Simulation summary

Crystal  Space group  Theory  Remark  Result  experimental value
iridium nickel oxide (IrNiO$_4$)  I4$_1$md, no. 109  SevenNet-l3i5 (machine-learned potential)  -  elastic constant C44 62.41 GPa; Poisson's ratio (Hill average) 0.360; longitudinal speed of sound in a polycrystal 4.710 km/s; transverse speed of sound in a polycrystal 2.202 km/s; elastic Debye temperature 333.7 K  -
HgCd$_4$S$_4$Se  R3m, no. 160  PET-OMAD-S (machine-learned potential)  -  elastic constant C44 13.16 GPa; Poisson's ratio (Hill average) 0.377; longitudinal speed of sound in a polycrystal 3.756 km/s; transverse speed of sound in a polycrystal 1.670 km/s; elastic Debye temperature 190.6 K  -
barium iridium nickel arsenide (BaIrNiAs$_2$)  I$\bar{4}$m2, no. 119  MACE-MPA-0 (machine-learned potential)  -  elastic constant C44 29.82 GPa; Poisson's ratio (Hill average) 0.337; longitudinal speed of sound in a polycrystal 3.377 km/s; transverse speed of sound in a polycrystal 1.675 km/s; elastic Debye temperature 201.3 K  -
intermetallic MgCu$_9$Sn$_2$  R$\bar{3}$m, no. 166  SevenNet-0 (machine-learned potential)  -  elastic constant C44 17.02 GPa; Poisson's ratio (Hill average) 0.415  -
rubidium technetium oxide (Rb$_3$TcO$_4$)  I$\bar{4}$2m, no. 121  SG4  -  elastic constant C44 9.96 GPa; highest zone-centre vibration of the computed cell 784.0 cm⁻¹; Poisson's ratio (Hill average) 0.334; longitudinal speed of sound in a polycrystal 3.111 km/s; transverse speed of sound in a polycrystal 1.553 km/s; elastic Debye temperature 187.6 K  -
vanadium nitride (V$_4$N$_5$)  I4/m, no. 87  PET-MAD-S 1.6 (machine-learned potential)  -  elastic constant C44 162.1 GPa; highest zone-centre vibration of the computed cell 680.5 cm⁻¹; Poisson's ratio (Hill average) 0.252; longitudinal speed of sound in a polycrystal 9.300 km/s; transverse speed of sound in a polycrystal 5.358 km/s; elastic Debye temperature 851.1 K  -
ilmenite CdSnO3  R-3  PBEsol  -  elastic constant C44 31.44 GPa; Poisson's ratio (Hill average) 0.358; longitudinal speed of sound in a polycrystal 5.377 km/s; transverse speed of sound in a polycrystal 2.530 km/s; elastic Debye temperature 360.0 K  CdSnO3 (perovskite structure, Pnma): longitudinal speed of sound = 6.33 km/s (polycrystal), transverse speed of sound = 3.38 km/s (polycrystal)
intermetallic MnFe$_3$  P6$_3$/mmc, no. 194  MEAM (force field)  -  elastic constant C44 39.65 GPa; Poisson's ratio (Hill average) 0.373; longitudinal speed of sound in a polycrystal 5.315 km/s; transverse speed of sound in a polycrystal 2.395 km/s; elastic Debye temperature 352.3 K  -
intermetallic Nb$_6$WPd  I4/mmm, no. 139  MACE-MPA-0 (machine-learned potential)  -  elastic constant C44 36.93 GPa; Poisson's ratio (Hill average) 0.393; longitudinal speed of sound in a polycrystal 5.230 km/s; transverse speed of sound in a polycrystal 2.197 km/s; elastic Debye temperature 285.0 K  -
zirconium titanium platinum silicide (ZrTi$_2$Pt$_3$Si$_3$)  P3m1, no. 156  SevenNet-0 (machine-learned potential)  -  elastic constant C44 20.44 GPa; Poisson's ratio (Hill average) 0.437; longitudinal speed of sound in a polycrystal 4.533 km/s; transverse speed of sound in a polycrystal 1.518 km/s; elastic Debye temperature 196.7 K  -
yttrium iridium gallium silicide (YIr$_2$GaSi)  P4/nmm, no. 129  PET-OMat-S (machine-learned potential)  -  elastic constant C44 48.51 GPa; Poisson's ratio (Hill average) 0.366; longitudinal speed of sound in a polycrystal 4.505 km/s; transverse speed of sound in a polycrystal 2.068 km/s; elastic Debye temperature 267.6 K  -
hafnium iridium antimonide (HfIrSb)  P$\bar{4}$2m, no. 111  PET-OMat-S (machine-learned potential)  -  elastic constant C44 63.39 GPa; Poisson's ratio (Hill average) 0.310; longitudinal speed of sound in a polycrystal 4.249 km/s; transverse speed of sound in a polycrystal 2.227 km/s; elastic Debye temperature 265.9 K  -
intermetallic MgTaIr$_2$  P4/mmm, no. 123  PET-OMAD-S (machine-learned potential)  -  elastic constant C44 111.4 GPa; Poisson's ratio (Hill average) 0.287; longitudinal speed of sound in a polycrystal 4.241 km/s; transverse speed of sound in a polycrystal 2.316 km/s; elastic Debye temperature 309.2 K  -
Sr2NiF6  P-3m1  PBEsol  -  elastic constant C44 39.52 GPa; highest zone-centre vibration of the computed cell 489.0 cm⁻¹; largest spin moment on one atom 1.658 μB; Poisson's ratio (Hill average) 0.313; longitudinal speed of sound in a polycrystal 5.192 km/s; transverse speed of sound in a polycrystal 2.710 km/s  -
tantalum cobalt silicide (Ta$_4$CoSi)  P4/mcc, no. 124  SevenNet-l3i5 (machine-learned potential)  -  elastic constant C44 51.48 GPa; Poisson's ratio (Hill average) 0.393; longitudinal speed of sound in a polycrystal 4.235 km/s; transverse speed of sound in a polycrystal 1.777 km/s; elastic Debye temperature 237.2 K  Debye temperature = 346 K (polycrystal, calorimetric, heat capacity at 0.6-10 K)
intermetallic Fe$_2$Pt$_5$Ni$_3$  P4/mmm, no. 123  EAM (force field)  -  elastic constant C44 87.85 GPa; Poisson's ratio (Hill average) 0.381; longitudinal speed of sound in a polycrystal 4.156 km/s; transverse speed of sound in a polycrystal 1.824 km/s; elastic Debye temperature 262.9 K  -
vanadium chromium boride (V$_2$CrB$_6$)  P6/mmm, no. 191  SevenNet-0 (machine-learned potential)  -  elastic constant C44 29.24 GPa; Poisson's ratio (Hill average) 0.404; longitudinal speed of sound in a polycrystal 8.388 km/s; transverse speed of sound in a polycrystal 3.364 km/s; elastic Debye temperature 574.1 K  -
chalcopyrite AgGaS2  I-42d  SevenNet-l3i5+D3(BJ) (machine-learned potential)  -  elastic constant C44 13.57 GPa; Poisson's ratio (Hill average) 0.402; longitudinal speed of sound in a polycrystal 4.282 km/s; transverse speed of sound in a polycrystal 1.732 km/s; elastic Debye temperature 210.6 K  C44 = 24.1 GPa (tetragonal, single crystal, 298 K), Poisson's ratio = 0.37, Debye temperature = 255 K
Hg$_2$Cd$_2$SeTe$_3$  P$\bar{4}$m2, no. 115  MACE-MPA-0 (machine-learned potential)  -  elastic constant C44 19.15 GPa; Poisson's ratio (Hill average) 0.333  -
intermetallic Nb$_2$FePtSn$_2$  I$\bar{4}$2d, no. 122  HSE06  -  elastic constant C44 72.60 GPa; Poisson's ratio (Hill average) 0.318; longitudinal speed of sound in a polycrystal 5.277 km/s; transverse speed of sound in a polycrystal 2.726 km/s; elastic Debye temperature 343.0 K  -
calcium manganese rhodium phosphide (CaMnRhP$_2$)  I$\bar{4}$m2, no. 119  PET-OMat-S (machine-learned potential)  -  elastic constant C44 72.94 GPa; Poisson's ratio (Hill average) 0.179; longitudinal speed of sound in a polycrystal 5.668 km/s; transverse speed of sound in a polycrystal 3.542 km/s; elastic Debye temperature 465.3 K  -
ruthenium niobium oxide (RuNbO$_4$)  I4$_1$md, no. 109  PBEsol  doubtful  elastic constant C44 101.6 GPa; Poisson's ratio (Hill average) 0.322; longitudinal speed of sound in a polycrystal 7.769 km/s; transverse speed of sound in a polycrystal 3.984 km/s; elastic Debye temperature 597.7 K  -
scandium platinum selenide (Sc$_6$PtSe$_2$)  P$\bar{6}$2m, no. 189  SevenNet-0 (machine-learned potential)  -  elastic constant C44 31.59 GPa; Poisson's ratio (Hill average) 0.363; longitudinal speed of sound in a polycrystal 4.811 km/s; transverse speed of sound in a polycrystal 2.229 km/s; elastic Debye temperature 274.5 K  -
MgCu2SiS4  I-42m  PET-OMAD-S (machine-learned potential)  -  elastic constant C44 40.27 GPa; Poisson's ratio (Hill average) 0.339; longitudinal speed of sound in a polycrystal 5.843 km/s; transverse speed of sound in a polycrystal 2.881 km/s; elastic Debye temperature 365.9 K  -